DFT results

At the HSE06 level, trigonal cesium tellurite (Cs₂TeO₃) in P-3 shows a calculated direct band gap of 4.85 eV.

At the HSE06 level, monoclinic Ba₅Zr₅Ge₂S₁₉ in C2/m shows a calculated direct band gap of 1.80 eV.

According to r2SCAN+U, ilmenite-type manganese metagermanate has a calculated direct band gap of 2.68 eV.

According to HSE06, monoclinic bismuth aluminum rhenium oxide (Bi₂AlReO₈) in Pm has a calculated direct band gap of 4.60 eV.

At the HSE06 level, hexagonal InGaSeS in P6₃mc shows a calculated direct band gap of 1.59 eV.

At the HSE06 level, cubic mercury aluminum sulfide (HgAl₂S₄) in Fd-3m shows a calculated direct band gap of 2.38 eV, a calculated band gap with SOC of 2.34 eV, a calculated density of 4.65 g/cm^3 and an E_compound − E_competing phases of 9 meV per atom. In the lab, HgAl2S4 (Fd-3m) shows a density of 4.68 g/cm³ (spinel, metastable high-pressure phase, X-ray density).

According to HSE06, ZnSb2O3Cl2 in Pnma has a calculated direct band gap of 5.04 eV and a calculated band gap with SOC of 4.96 eV.

At the HSE06 level, rhombohedral Li₃YPdBi₂ intermetallic in R3m shows a calculated direct band gap of 0.51 eV.

According to HSE06, rhombohedral zinc indium oxide (Zn₃In₂O₆) in R3m has a calculated direct band gap of 2.23 eV. Measurements on Zn3In2O6 (lamellar, wurtzite-type ZnO slabs interspersed with InO3 lamella, R-3m) find a band gap of 2.6 eV.

According to HSE06, rhombohedral CsI₃O₂ in R-3m has a calculated direct band gap of 1.59 eV.

At the r2SCAN+rVV10 level, trigonal thallium barium selenide (Tl₂BaSe₂) in P-3m1 shows a calculated direct band gap of 1.84 eV.

At the HSE06 level, orthorhombic potassium barium scandium fluoride (KBaScF₆) in Imm2 shows a calculated direct band gap of 8.17 eV.

According to r2SCAN, orthorhombic K₂MoO₃F₂ in Pna2₁ has a calculated direct band gap of 3.97 eV.

According to HSE06, orthorhombic Ba₂SnS₃F₂ in Pnma has a calculated direct band gap of 3.46 eV.

At the r2SCAN level, monoclinic lithium hafnium fluoride (LiHfF₅) in C2/c shows a calculated direct band gap of 8.19 eV.

According to HSE06, cubic tin monoxide (SnO) in P2₁3 has a calculated direct band gap of 2.92 eV and a calculated density of 6.14 g/cm^3. When SnO (P4/nmm) is measured, the smallest direct gap is 2.27 eV. When SnO (tP4, P4/nmm) is measured, the density is 6.45 g/cm³.

At the HSE06+D3 level, tetragonal mercurous fluoride (HgF) in I4/mmm shows a calculated direct band gap of 3.79 eV, a calculated density of 9.87 g/cm^3 and an E_compound − E_competing phases of -102 meV per atom. Experimentally, it has a density of 8.73 g/cm³ (given as specific gravity).

According to HSE06, rhombohedral thallium tin telluride (Tl₂Sn₂Te₃) in R-3m has a calculated direct band gap of 0.43 eV.

At the HSE06 level, trigonal barium lutetium molybdenum oxide (Ba₃Lu₂MoO₉) in P-3m1 shows a calculated direct band gap of 3.09 eV.

At the r2SCAN level, BeTe in P63mc shows a calculated direct band gap of 3.35 eV. Measurements on BeTe (zinc blende, F-43m) find a smallest direct gap of 4.1 eV (300 K, optical reflection).

According to HSE06, monoclinic Mg(SeCN)₂ in C2/m has a calculated direct band gap of 4.90 eV.

At the HSE06 level, triclinic Ge₂SiH in P1 shows a calculated direct band gap of 1.11 eV.

At the r2SCAN level, orthorhombic barium strontium molybdenum oxide (BaSrMoO₅) in Pna2₁ shows a calculated direct band gap of 3.01 eV.

According to HSE06, SrThN2 in R-3m has a calculated direct band gap of 1.87 eV.

According to HSE06, wolframite-type magnesium molybdate has a calculated direct band gap of 4.10 eV, a calculated density of 4.70 g/cm^3 and an E_compound − E_competing phases of 40 meV per atom. As measured, MgMoO4 (C2/m) has an optical gap of 4.97 eV (the energy at which the edge's Urbach tails converge, from 100 to 500 K, by optical absorption, on a single crystal).

At the r2SCAN+rVV10 level, marcasite iron disulfide shows a calculated direct band gap of 1.59 eV.

At the HSE06 level, hexagonal tungsten molybdenum telluride (WMoTe₄) in P-6m2 shows a calculated direct band gap of 1.31 eV.

At the HSE06 level, orthorhombic CsKAsP₂ in Fmmm shows a calculated direct band gap of 1.17 eV.

According to r2SCAN+rVV10, tetragonal ScCr₂Ga intermetallic in I4/mmm has a calculated direct band gap of 0.68 eV.

At the HSE06 level, orthorhombic potassium tantalum arsenide (K₇TaAs₄) in Pmn2₁ shows a calculated direct band gap of 1.88 eV and a calculated band gap with SOC of 1.86 eV. In experiments on it, the band gap is 1.8 eV.

At the HSE06 level, monoclinic TlAsSe₂ in Cm shows a calculated direct band gap of 0.59 eV.

At the HSE06 level, monoclinic Li₄Ge₄Te₃Se₃ in Cm shows a calculated direct band gap of 1.21 eV and a calculated band gap with SOC of 1.17 eV.